Calculated properties

scandium tin oxide (Sc$_2$SnO$_5$) (Cmcm, orthorhombic), (001) face, d$_{slab}$ = 10.4 Å
functional: DFT (PBEsol)
ionization energy: 5.41 eV

Zr2HfTiO8 (Immm)
functional: DFT (PBEsol)
ΔE$_{mix}$ vs. Cmmm ZrTiO$_4$ and Cmmm ZrHfO$_4$: 2.359 meV per atom

cadmium tin fluoride (CdSnF$_6$) (R$\bar{3}$, rhombohedral), Bi replacing Sn (Bi$_\text{Sn}$), 1-in-4 doping, with +3% equibiaxial strain parallel to (0001)
functional: DFT (PBE)
unit-cell edge length a: 5.812 angstrom
unit-cell edge length c: 14.70 angstrom
mean distance between the dopant and its 6 nearest neighbours: 2.156 angstrom
change in average atomic volume: 1.556 %

MnP-type NiGe, (001) face, d$_{slab}$ = 8.6 Å
functional: DFT (PBEsol)
γ$_{surf}$: 1.65 J m-2

cobalt nickel silicide (CoNiSi$_4$) (R$\bar{3}$m, rhombohedral), Ru replacing Co (Ru$_\text{Co}$), sublattice concentration 1/4
functional: WC
near-Fermi-level density of states (DOS, window half-width ≈ 0.4 eV): 0.231 states/eV per atom

alpha-SrSi$_2$, (001) face, d$_{slab}$ = 4.9 Å
functional: r2SCAN meta-GGA
γ$_{surf}$: 0.90 J m-2

CdTeMoO$_6$ (P$\bar{4}$2$_1$m, tetragonal)
functional: r²SCAN+rVV10
atomic volume: 13.8 Å3/atom
experimental value: volume = 14.07 Å³/atom (293 K, diffraction)

BCT-ZnO, N replacing O (N$_\text{O}$), sublattice concentration 1/16
functional: SevenNet-l3i5 (machine-learned potential)
substitutional energy: 4.18 eV

MgCd$_2$SSe$_2$ (Imm2, orthorhombic), As replacing S (As$_\text{S}$), -1.2% biaxial strain in the (001) plane (indexed on the ordered cell), 1 in 5
functional: DFT (PBE)
remark: doubtful: the moment doesn't fit the electron count, so bands are partly filled on this k-mesh
net magnetic moment of the simulation cell (spin only): 0.748 μ_B
max. atomic spin moment m$_s$: 0.159 μ_B

Si$_4$GeC$_3$ (P$\bar{4}$3m, cubic)
functional: RPBE
near-Fermi-level density of states (DOS, window half-width ≈ 0.4 eV): 0.116 states/eV per atom

WC-type TaN
functional: r2SCAN meta-GGA
near-Fermi-level density of states (DOS, window half-width ≈ 0.4 eV): 0.039 states/eV per atom

Ni7Si4 (P-6m2), Al substituting for Si (3-fold site), 25% Al
functional: DFT (PBEsol)
remark: doubtful: the average over energy may be far from the value at the Fermi level itself, and can even change the other way
near-Fermi-level density of states (DOS, window half-width ≈ 0.4 eV): 0.529 states/eV per atom

GeSiC$_2$ (P$\bar{6}$m2, hexagonal), Ga replacing Ge (Ga$_\text{Ge}$), sublattice concentration 1/9
functional: r²SCAN+D3(BJ)
unit-cell edge length a: 3.156 angstrom
unit-cell edge length c: 6.983 angstrom
mean distance between the dopant and its 3 nearest neighbours: 1.850 angstrom
change in average atomic volume: 0.244 %

Mg$_3$H$_2$Cl$_4$ (I4/mmm, tetragonal), neutral Mg-site vacancy (V$_\text{Mg}$) (6-fold site), 36-atom simulation cell
functional: DFT (PBEsol)
net magnetic moment of the simulation cell (spin only): 2 μ_B

rhombohedral BiAlO$_3$ (R3c, rhombohedral), (11$\bar{2}$0) face, d$_{slab}$ = 10.8 Å
functional: DFT (PBEsol)
calculated direct band gap: 2.378 eV

potassium sodium telluride (KNaTe) (Pnma, orthorhombic), (001) face, d$_{slab}$ = 18.8 Å
functional: MS2
E$_{vac}$ − E$_{CBM}$: 1.40 eV

indium gallium antimonide (In$_2$GaSb$_3$) (P3m1, trigonal), neutral In-site vacancy (V$_\text{In}$) (site 2 of 2), 24-atom simulation cell
functional: PBE+D3(BJ)
near-Fermi-level density of states (DOS, window half-width ≈ 0.4 eV): 0.347 states/eV per atom

In$_2$SeS (Pmn2$_1$, orthorhombic), neutral In-site vacancy (V$_\text{In}$) (next to 1 In and 3 Se), 32-atom cell, μ$_i$ = μ$_i$(pure element)
functional: r²SCAN+D3(BJ)
remark: doubtful: it includes the strain energy of another functional's geometry
ΔE$_f$: 3.18 eV

KNaTaNbO$_6$ (Pmmm, orthorhombic)
functional: HSE06 hybrid DFT
calculated band gap: 3.16 eV

zinc-blende GaP (F-43m), (110) surface, 7.8 Å film
functional: HSE06 hybrid DFT
calculated direct band gap: 2.589 eV
experimental value: bulk GaP (F-43m): smallest direct gap = 2.9 eV (0 K)

indium aluminum arsenide (In$_4$AlAs$_5$) (R3m, rhombohedral), (11$\bar{2}$0) face, d$_{slab}$ = 4.3 Å
functional: DFT (PBE)
E$_{vac}$ − E$_{CBM}$: 3.61 eV

intermetallic FeCoPdNi (Pmmm, orthorhombic)
functional: MACE-MPA-0 (machine-learned potential)
incompressibility: 181 GPa

Mg$_2$Zn$_2$SiGeS$_8$ (C2/m, monoclinic), Al replacing Zn (Al$_\text{Zn}$), sublattice concentration 1/4
functional: r2SCAN meta-GGA
substitutional energy: -1.62 eV

barium zirconium hafnium oxide (Ba$_2$ZrHfO$_6$) (P4/mmm, tetragonal), Cl replacing O (Cl$_\text{O}$) (next to 1 Hf and 1 Zr), doped with 16.7% chlorine
functional: HSE03
calculated largest E$_g$ near the Fermi energy: 3.057 eV
calculated gap between the highest occupied and lowest unoccupied levels: 0.000 eV

B2 IrAl (Pm$\bar{3}$m, cubic), (110) face, d$_{slab}$ = 10.6 Å
functional: DFT (PBE)
vacuum work function: 4.94 eV

ytterbium hydride (YbH$_2$) (Pnma, orthorhombic), (110) face, d$_{slab}$ = 4.4 Å
functional: HSE06 hybrid DFT
remark: 4f levels left out
calculated band gap: 3.79 eV

Nb4CN (P21/m)
functional: DFT (PBEsol)
formation energy: -0.76 eV atom⁻¹

GeSi$_3$ (P3m1, trigonal), neutral antisite Ge on the Si sublattice (Ge$_\text{Si}$) (site 6 of 9), 36-atom simulation cell
functional: DFT (PBE)
calculated gap between the highest occupied and lowest unoccupied levels: 0.192 eV

Al2NP (P3m1)
functional: HSE06 hybrid DFT
calculated direct band gap: 0.301 eV

cadmium mercury telluride (Cd$_3$HgTe$_4$) (Cm, monoclinic)
functional: DFT (PBEsol)
shortest interatomic distance d$_{min}$: 2.814 angstrom

indium aluminum phosphide (In$_2$AlP$_3$) (P3m1, trigonal), (11$\bar{2}$0) face, d$_{slab}$ = 8.1 Å
functional: DFT (PBEsol)
γ$_{surf}$: 0.73 J m-2

hafnium tin oxide (HfSn$_3$O$_8$) (C222, orthorhombic), N replacing O (N$_\text{O}$) (site 3 of 3), doped with 4.17% nitrogen
functional: DFT-LDA
net magnetic moment of the simulation cell (spin only): 1 μ_B
max. atomic spin moment m$_s$: 0.566 μ_B